Calculated properties

[SCAN] Ge3 Nb1 (Pm-3n): electronic density of states near the Fermi level (within about 0.2 eV) = 1.013 states/eV per atom
[PET-MAD-S 1.6 (machine-learned potential)] Ag1 In1 (P-6m2), +2.25% axial strain in the [11-20] direction: minimum optical phonon frequency ω_min at the Γ point (imaginary modes negative) = 69.89 1/cm
[SevenNet-0 (machine-learned potential)] cubic BaZrO3 (Pm-3m), started as Pm-3m: ΔEf = -3.27 eV atom⁻¹ [lab value: formation enthalpy -1780 kJ/mol, or -3.68 eV/atom (cubic perovskite, powder, 298.15 K, emf third-law analysis combined with binary oxide data)]
[GGA-PBEsol] VS2, sheet: magnetic moment = 0.26 μB per atom
[DFT-LDA] Ge3 N8 Si3 (Pm), +0.5% (001) biaxial strain: reciprocal of the direction-averaged inverse hole effective mass = 1.162 m0
[GGA-PBE] Al4 As3 Sb1 (R3m), pressure: 2 GPa: change in cell volume = -3.009 %
[MACE-MPA-0 (machine-learned potential)] La3 Nb1 O7 (Cmcm), -4.5% axial strain in the [100] direction: energy relative to the unstrained structure = 17.01 meV per atom, σ (uniaxial, tension positive) = -7.520 GPa
[GFN1-xTB (tight binding)] B2 In5 N7 (R3m) (remark: without LO-TO splitting): highest phonon wavenumber at q = 0 (without LO–TO splitting) = 1053 1/cm
[GGA-PBEsol] Hf1 N2 Ta1 (P-6m2): mean atomic volume = 11.1 Å3/atom
[GW (G0W0@LDA)] Li2Be2GeS (P4mm): computed Eg (direct) = 1.495 eV
[GGA-PBE] S1 Se1 Sn4 Te2 (Pmm2): volumetric mass density = 5.843 g/cc, mean nearest-neighbour distance = 2.990 Å, cell length a = 4.353 Å, unit-cell edge length b = 6.232 Å, unit cell dimension c = 8.812 Å, mean Sn-site bond distance (CN = 6) = 3.109 Å
[MS2] antimony selenide, 2D form, biaxially strained in plane by -2%: ionization potential = 5.24 eV
[GGA-PBEsol] Al1 Ga2 In1 Se6 (R3) (remark: without LO-TO splitting): highest phonon wavenumber at q = 0 (without LO–TO splitting) = 279 1/cm
[PBE+D3(BJ)] As1 Be2 I1 (P3m1): compression modulus = 38 GPa
[DFT-LDA] B2 In1 P3 (P-6m2): computed E_gap = 0.00 eV
[rSCAN] Pt3 Te2, 2D form, biaxially strained in plane by +2%: work function = 4.25 eV